First-principles data

DFT (PBE) gives NdPtSn (space group P-62m) a V/N of 23.4 A^3/atom.

r²SCAN+rVV10 predicts that CaSn(OH)$_{6}$ (space group R3) has a V/N of 9.5 A^3/atom.

r²SCAN+rVV10 predicts that MgZr (space group P6$_{3}$/mmc) has a V/N of 22.4 A^3/atom.

r²SCAN+rVV10 gives Li$_{7}$SbTe$_{2}$ (space group Cmcm) a V/N of 20.6 A^3/atom.

r2SCAN meta-GGA gives Sr$_{4}$Co$_{2}$Ti$_{2}$O$_{11}$ (space group I4/mmm) a V/N of 12.0 A^3/atom.

r²SCAN+rVV10 gives FePS$_{3}$ (iron phosphorus trisulfide) (space group C2/m) a V/N of 19.4 A^3/atom. Experimentally, it has a volume of 19.57 Å³/atom (diffraction).

DFT (PBE) predicts that LaSbTe (space group P4/nmm) has a V/N of 31.5 A^3/atom.

r2SCAN meta-GGA predicts that TcO(SeO4)·H2O (space group C2) has a V/N of 12.3 A^3/atom.

r2SCAN meta-GGA predicts that KPdIrF7 (space group C2/c) has a V/N of 16.5 A^3/atom.

r2SCAN meta-GGA predicts that BaEuSi$_{4}$ (space group I$\bar{4}$m2) has a V/N of 23.3 A^3/atom.

DFT (PBE) gives NbCuAl (space group Cmcm) a V/N of 14.8 A^3/atom.

r²SCAN+rVV10 gives CsSrBi (space group P6$_{3}$/mmc) a V/N of 40.2 A^3/atom.